{"formula": "HgZn4Si5As10", "sg": "I-4, tetragonal", "xc": "r²SCANh", "remark": "without LO-TO splitting", "highest zone-center phonon [cm⁻¹]": 414}
{"formula": "Ca6CBi2", "sg": "Fm-3m", "case": "temperature: 300", "xc": "derived from AMSET without the carriers' screening of phonons (r²SCAN's bands fitted to HSE06's, with spin-orbit coupling), and from the phonons' Boltzmann equation (r²SCAN)", "peak figure of merit with electrons at 900 K for the lattice scaled from 300 K": 1.08}
{"formula": "Tl3LaS3", "sg": "R-3, rhombohedral", "xc": "r²SCAN+rVV10", "magnetic moment [μB per atom]": 0.00}
{"formula": "ZnAs2Cl2", "sg": "R-3m, rhombohedral", "case": "gap: HSE06", "xc": "Meep, on r²SCAN with the gap of HSE06", "mask's difference in best focus between two pitches [nm]": 8.7, "contrast of the mask's dense lines [%]": 99.9}
{"formula": "In11HfSn4O24", "sg": "C2, monoclinic", "xc": "r²SCAN+rVV10", "shear modulus [GPa]": 52, "Young's modulus [GPa]": 140}
{"formula": "Sr2LaO3", "sg": "R-3m, rhombohedral", "xc": "r²SCAN+rVV10", "magnetic moment [μB per atom]": 0.00}
{"formula": "HfTaZnGa4Ge", "sg": "P2, monoclinic", "xc": "r2SCAN", "computed band gap [eV]": 0.00}
{"formula": "magnesium silicon arsenide", "sg": "C222, orthorhombic", "case": "wavelength: 850, thickness: 600, diameter: 5, bias: 1.2, gap: HSE06, bands: hse06, shift: -0.3", "xc": "AMSET (on HSE06's bands)", "remark": "with an input set by hand", "mobility of electrons in the photodiode [cm²/(V s)]": 665.1, "mobility of holes in the photodiode [cm²/(V s)]": 305.7}
{"formula": "Sr2Mg(BO3)2", "sg": "R-3m", "xc": "r²SCAN+rVV10", "magnetic moment [μB per atom]": 0.00}
{"formula": "MnPd7", "sg": "P-6m2, hexagonal", "xc": "r2SCAN", "magnetic moment [μB per atom]": 0.81}
{"formula": "CsNiO2", "sg": "C2221", "case": "temperature: 300", "xc": "Boltzmann equation in PET-OMat, on a structure that the potential relaxed and DFT didn't", "mean width of the phonons, as a share of their frequency, at 300 K by the Boltzmann equation in a learned potential [%]": 30.45}
{"formula": "ScIr2Al", "sg": "Fm-3m, cubic", "xc": "PBEsol", "magnetic moment [μB per atom]": 0.00}
{"formula": "CuTaMoO6", "sg": "P21, monoclinic", "xc": "HSE06", "computed band gap [eV]": 1.47}
{"formula": "AlTaN2", "sg": "P63/mmc, hexagonal", "case": "temperature: 300", "xc": "r2SCAN", "lattice thermal conductivity in its best direction at 300 K by the Boltzmann equation in r2SCAN [W/(m K)]": 55.63, "mean lattice thermal conductivity with one isotope of each element at 300 K by the Boltzmann equation in r2SCAN [W/(m K)]": 48.80, "share of the heat-carrying phonons' scattering that is by four-phonon collisions at 300 K by the Boltzmann equation in r2SCAN [%]": 2.7, "free path beyond which half of the heat is carried at 300 K by the Boltzmann equation in r2SCAN [nm]": 74.3, "lattice thermal conductivity along a at 300 K by the Boltzmann equation in r2SCAN [W/(m K)]": 55.63, "lattice thermal conductivity along b at 300 K by the Boltzmann equation in r2SCAN [W/(m K)]": 55.63}
{"formula": "SrMgBeAl2N4", "sg": "P2/m", "xc": "HSE06", "computed band gap [eV]": 3.85}
{"formula": "BaLaC4", "sg": "C2/m, monoclinic", "xc": "r2SCAN", "formation energy [eV per atom]": -0.18}
{"formula": "KBa3Zr2Nb2O12", "sg": "P-4m2, tetragonal", "xc": "r2SCAN", "bulk modulus [GPa]": 175}
{"formula": "Co4Rh2O9", "sg": "P-3c1, trigonal", "case": "(10-14) facet, spin polarisation off", "xc": "r2SCAN", "surface energy [J/m²]": 2.22}
{"formula": "molybdenum dioxide", "sg": "I4/m, tetragonal", "xc": "r²SCAN+U", "volume [Å³ per atom]": 14.1, "lab value": "MoO2 (P21/c): volume 10.83 Å³/atom (diffraction)"}
{"formula": "Ti4In2CN", "sg": "P-3m1, trigonal", "xc": "PBEsol", "magnetic moment [μB per atom]": 0.00}
{"formula": "Zr3Te4", "sg": "P-3m1", "xc": "r²SCAN+D4", "bulk modulus [GPa]": 45}
{"formula": "AgThNSe", "sg": "P4/nmm, tetragonal", "xc": "HSE06", "computed least direct gap [eV]": 1.68, "computed band gap with spin-orbit coupling [eV]": 1.51, "density [g/cm³]": 9.03, "energy above competing phases [meV/atom]": -15}
{"formula": "Tl6TeO12", "sg": "R-3, rhombohedral", "xc": "r²SCANh", "computed least direct gap [eV]": 0.75, "computed band gap with spin-orbit coupling [eV]": 0.75, "density [g/cm³]": 10.06, "energy above competing phases [meV/atom]": -26}
{"formula": "K2NiZn6", "sg": "P321", "xc": "r²SCAN, from the Fermi surface", "mean plasma frequency [eV]": 3.98}
{"formula": "Be2TeSe", "sg": "I-42d, tetragonal", "xc": "r2SCAN", "density [g/cm³]": 4.71, "energy above competing phases [meV/atom]": 28, "cohesive energy [eV/atom]": 3.77}
{"formula": "Ti2MoZn", "sg": "Fm-3m, cubic", "case": "spin-orbit: if heavy", "xc": "isotropic Eliashberg theory in r²SCAN", "superconducting temperature by isotropic Eliashberg theory [K]": 7.5}
{"formula": "GaSbSe", "sg": "P-3m1, trigonal", "xc": "r²SCAN with spin-orbit coupling", "band gap by r2SCAN with spin-orbit coupling [eV]": 0.00}
{"formula": "Ga2Al3P3Se3", "sg": "Pmc21", "xc": "r²SCANh", "computed least direct gap [eV]": 2.92, "computed band gap with spin-orbit coupling [eV]": 2.67, "density [g/cm³]": 3.70, "energy above competing phases [meV/atom]": 27}
{"formula": "RbO2", "sg": "Immm", "xc": "HSE06+D3", "remark": "the magnetic order is undecided", "magnetic moment [μB per atom]": 0.00}
{"formula": "scandium monoselenide", "sg": "P63/mmc, hexagonal", "xc": "r2SCAN", "phonon-limited resistivity at 300 K along the best direction in r2SCAN [μΩ cm]": 23.27, "ratio of the highest to the lowest resistivity by direction in r2SCAN": 1.94, "phonon-limited resistivity at 77 K by Ziman's formula [μΩ cm]": 4.77, "rise of the phonon-limited resistivity with temperature at 300 K in r2SCAN [% per K]": 0.369, "Drude lifetime of the electrons at 300 K in r2SCAN [fs]": 11.1, "plasma energy in r2SCAN [eV]": 3.59}
{"formula": "sulvanite-type copper vanadium telluride", "xc": "HSE06, on the structure from r²SCAN", "electronic permittivity in HSE06": 8.70}
{"formula": "CuAl2Si2As5", "sg": "P1, triclinic", "xc": "r2SCAN", "bulk modulus [GPa]": 80}